Computed values

G0W0@r2SCAN, plus r2SCAN's shift by spin-orbit coupling run on BaPdI4O12 (P1, No. 1), using the r²SCAN-relaxed structure finished: computed smallest direct gap = 4.11 eV [measured: band gap = 1.97 eV (UV-vis diffuse reflectance)]
BEEF-vdW run on AuSc (Pm-3m, No. 221) finished: a = 3.425 Å [measured: a = 3.369 Å (experimental lattice constant quoted from earlier work)]
DFT (LDA) run on kagome-staircase nickel orthovanadate finished: elastic constant C33 = 252 GPa, elastic constant C44 = 63.0 GPa, elastic constant C66 = 67.8 GPa
BLYP run on potassium magnesium carbonate (K2Mg(CO3)2) (R-3m, No. 166) finished: average volume per atom = 13 A^3/atom
DFT-PBEsol run on Heusler SnHfRu2 finished: formation energy from the elements = -0.6 eV per atom
r2SCAN+D3 run on rock-salt NaF (Fm-3m) finished: bulk modulus K = 58 GPa [measured: bulk modulus = 48 GPa]
HSEsol run on spinel CdCr2O4 (Fd-3m) finished: optical dielectric constant = 4.51 [measured: electronic permittivity = 4.6 (cubic spinel, single crystal, infrared reflectivity fit)]
PBE0 run on cubic perovskite cesium lead chloride finished: formation energy from the elements = -1.6 eV per atom
DFT-r2SCAN run on Ni2P (P-62m) finished: average volume per atom = 11 A^3/atom [measured: volume = 11.17 Å³/atom (diffraction)]
r2SCANh run on monoclinic boron sulfide finished: a = 4.160 Å, unit cell dimension b = 10.810 Å, c-axis length = 19.036 Å, β = 96.33 degrees
AM05 run on CuCdSe2O6 (P2_1/c, No. 14) finished: Cu spin moment = 0.57 μB
DFT-PBE run on chalcopyrite silver gallium sulfide finished: formation energy from the elements = -0.5 eV per atom [measured: formation enthalpy = -302.8 kJ/mol (298 K, EMF)]
r2SCAN, at 300 K with vibrations run on zinc-blende CdS (F-43m) finished: average volume per atom = 26 A^3/atom [measured: volume = 24.81 Å³/atom (diffraction)]
LAK run on H-phase AlTi2N finished: aggregate shear modulus = 133 GPa, Young's modulus of a randomly oriented polycrystal = 315 GPa, polycrystalline Poisson's ratio ν = 0.187, elastic constant C11 = 340 GPa, elastic constant C12 = 70.7 GPa, elastic constant C13 = 92.5 GPa [measured: shear modulus = 112 GPa (ultrasonic pulse echo), Young's modulus = 277 GPa (211 MAX phase), Poisson's ratio = 0.18 (MAX phase, hexagonal)]
DFT-PBE run on gillespite I (FeBaSi4O10) (remark: in its own antiferromagnetic order) finished: magnetization M = 0.0 Bohr magnetons per atom
HSEsol run on nine-layer rhombohedral barium ruthenate finished: average volume per atom = 13 A^3/atom [measured: volume = 13.78 Å³/atom (diffraction)]